CrMoO6 [P4mm, tetragonal] / GGA-PBE (remark: doubtful) / lattice constant c: 4.581 angstrom
sodium lanthanum titanate [P4/mmm, tetragonal], uniaxial strain ε = -1.6% along [110] / GGA-PBEsol / lattice parameter along the a axis: 3.828 angstrom / lattice constant c: 7.829 angstrom / volumetric mass density: 5.119 g cm⁻³ / mean nearest-neighbour distance: 2.070 angstrom / min. Na–1NN distance: 2.679 angstrom / longest Na bond length in the first coordination shell: 2.839 angstrom
LaAgSTe [P21/c, monoclinic], under biaxial strain of +1.6% in the (010) plane / DFT-LDA / calculated band-gap energy: 0.5 eV
Sr3Ti2SnO9 [P4/mmm, tetragonal] / HSE06 hybrid DFT / calculated band-gap energy: 3.3 eV
wurtzite MgO [P63mc], -2.4% uniaxial strain along [1-100], other dimensions held / PBE+D3(BJ) / total energy per atom referenced to zero strain: 4.189 meV atom⁻¹ / uniaxial stress (tension positive): -4.576 GPa
Ba3FeN3 [P63/m, hexagonal] / DFT-LDA / average volume per atom: 21 Å^3/atom
ordered Hf0.25Ti0.75O2 [C2/m, monoclinic] / DFT-LDA / average volume per atom: 11 Å^3/atom
BaAlBO3F2 [P-62c, hexagonal] / r2SCAN meta-GGA / E_form: -3.5 eV atom⁻¹
HfNbSiGeO8 [Cm, monoclinic] / r2SCAN meta-GGA (remark: doubtful: it includes the strain energy of another functional's geometry) / E_form: -2.7 eV atom⁻¹
TaSbO5 [I4mm, tetragonal] / HSE06 hybrid DFT / calculated minimum direct band gap: 3.789 eV
2H-silicon carbide [P63mc, hexagonal], starting prototype: wurtzite / GGA-PBEsol / average volume per atom: 10 Å^3/atom [measured: volume 10.34 Å³/atom (diffraction)]
Sc2GaAlO6 [R3, rhombohedral], under +2.25% shear between [0001] and [1-100] / GGA-PBE (remark: doubtful) / electron band mass: 2.35 m_0
PtCuAl3 [P3m1, trigonal], under biaxial strain of +2% in the (0001) plane / GGA-PBE / DOS near EF (about ±0.2 eV): 0.190 states/eV per atom / ⟨σ∥⟩ (tension positive): 4.882 GPa
VGa3 [Pm-3n, cubic] / GGA-PBEsol (remark: not the ground state; doubtful) / magnetic moment: 0.6 μB/atom
FePtPdNi [Pmmm, orthorhombic], under biaxial strain of -2.4% in the (100) plane / EAM (force field) / total energy per atom referenced to zero strain: 5.723 meV atom⁻¹ / ⟨σ∥⟩ (tension positive): -3.248 GPa
AgNCO [R3m, rhombohedral] / GGA-PBEsol (remark: without LO-TO splitting) / highest optical phonon frequency at Γ: 2186 1/cm
ordered Ta0.25Nb0.75P [C2, monoclinic] / GGA-PBEsol / average volume per atom: 16 Å^3/atom
Ba3Pb2 [P43212] / HSE06 hybrid DFT / calculated minimum direct band gap: 0.890 eV
Ge2Ga2Te5 [P-3m1, trigonal], under biaxial strain of +1% in the (0001) plane / DFT-LDA / average volume per atom: 26 Å^3/atom
HfPtS2Te2 [Cm, monoclinic] / GGA-PBEsol / volumetric mass density: 8.132 g cm⁻³ / mean nearest-neighbour distance: 2.505 angstrom / lattice parameter along the a axis: 12.18 angstrom / b-axis lattice constant: 7.661 angstrom / lattice constant c: 7.461 angstrom / conventional-cell β: 125.6 °
silver copper sulfide [Cmcm, orthorhombic], P = 10 GPa / PET-OMat-S (machine-learned potential) / average volume per atom: 15 Å^3/atom [measured: AgCuS (Cmcm) at ambient pressure: volume 18.00 Å³/atom (diffraction)]
Fe14CoNi [Cmmm, orthorhombic], under biaxial strain of +1% in the (001) plane / SevenNet-0 (machine-learned potential) / total energy per atom referenced to zero strain: 2.147 meV atom⁻¹ / ⟨σ∥⟩ (tension positive): 2.900 GPa
GaAlN2 [R3m], +2% biaxial strain in the (0001) plane / DFT-LDA / electron band mass: 0.23 m_0
Hf3ZrC2N2 [P4mm, tetragonal] / GGA-PBE / calculated band-gap energy: 0.0 eV
ZnIn [Pmma], on the lattice of MgZn / GGA-PBEsol / DOS near EF (about ±0.2 eV): 0.370 states/eV per atom
TaNbVN3 [P-6, hexagonal] / PET-MAD-S 1.6 (machine-learned potential) / average volume per atom: 11 Å^3/atom
SrSi2 [P4132], +2.25% biaxial strain in the (001) plane, other dimensions held / GGA-PBEsol (remark: without LO-TO splitting) / highest optical phonon frequency at Γ: 393 1/cm
CaZrO2I2 [P4mm, tetragonal], P = 2 GPa / HSE06@PBE / calculated minimum direct band gap: 3.633 eV
Fe2CoNiB4 [Pm, monoclinic] / GGA-PBE / DOS near EF (about ±0.2 eV): 0.488 states/eV per atom / spin polarization ratio near the Fermi energy: -55.66 % / largest single-site spin moment (m_max): 0.850 μB
Sr2RuSnO6 [P4/mmm, tetragonal], P = 5 GPa / WC / magnetic moment: 0.0 μB/atom
PtAg3CuAl3 [P4mm, tetragonal] / PBE+SOC / DOS near EF (about ±0.2 eV): 0.283 states/eV per atom
HfTiMoN3 [I4mm, tetragonal] / MACE-MPA-0 (machine-learned potential) / min. optical phonon freq. at Γ (imag. as negative): 91.41 1/cm